DFT results

| compound | space group | case | functional | remark | result | expt. |
|---|---|---|---|---|---|---|
| TiWO5 | Pmn21, no. 31 | biaxially strained by +2.4% in the (001) plane, cell otherwise fixed | r²SCAN | - | calculated band gap 1.59 eV | - |
| ZnGeAs2 | R3m | - | r²SCAN | doubtful: it includes the strain energy of another functional's geometry | energy relative to the I-42d structure 71.66 meV/atom | - |
| NiSi2 | Fm-3m | - | AM05 | - | bulk modulus 163 GPa | - |
| HfSi3C2Ge2 | P3m1, no. 156 | - | rSCAN | doubtful | density of states within about 0.2 eV of the Fermi level 0.094 states/eV per atom | - |
| SnSiGe2 | R-3m | +1.5% biaxial strain in the (0001) plane | GGA-PBE | - | calculated band gap 0.00 eV | - |
| MoIr3 | P63/mmc, no. 194 | - | AM05 | doubtful | density of states within about 0.2 eV of the Fermi level 0.688 states/eV per atom | - |
| ordered Mg0.5Zn0.5Te | P-4m2, no. 115 | +3% (001) biaxial strain | HSE06@PBE | - | calculated smallest direct gap 2.135 eV | - |
| α-quartz SiO2 | P3221 | -1.2% biaxial strain in the (0001) plane | GGA-PBE | - | lattice constant a 4.969 Å; lattice constant c 5.529 Å; density 2.532 g/cm³; mean distance to the nearest neighbour 1.625 Å; shortest distance from Si to its first shell of neighbours 1.625 Å; longest distance from Si to its first shell of neighbours 1.629 Å | unstrained SiO2 (P3121): a = 4.921, c = 5.416 Å (diffraction); unstrained SiO2 (α-quartz (low quartz), P3121): density = 2.65 g/cm³ |
| rhombohedral barium titanate | - | biaxially strained by +4.5% in the (0001) plane, cell otherwise fixed | GW (G0W0 from LDA) | - | calculated band gap 4.46 eV | unstrained BaTiO3 (P4mm): band gap = 3.3 eV |
| HfWO4 | Pc | - | PET-OMat-S (machine-learned potential) | - | lowest optical phonon at the zone centre (negative if imaginary) 103.5 cm⁻¹ | - |
| SrBaRu2O6 | Fm-3m, no. 225 | -4.5% (001) biaxial strain | GGA-PBE | doubtful | largest spin moment on one atom 0.000 μB | - |
| MoB-type tungsten monoboride | - | ε_[001] = -4.5%, uniaxial | GGA-PBEsol | - | volume 10.1 Å³ per atom | unstrained WB (I41/amd): volume = 10.27 Å³/atom (diffraction) |